[PET-OMAD-S (machine-learned potential)] HfGeO4 [I41/a]: bulk modulus K = 228 GPa; vs measured: bulk modulus = 242 GPa (high-pressure angle-dispersive powder X-ray diffraction)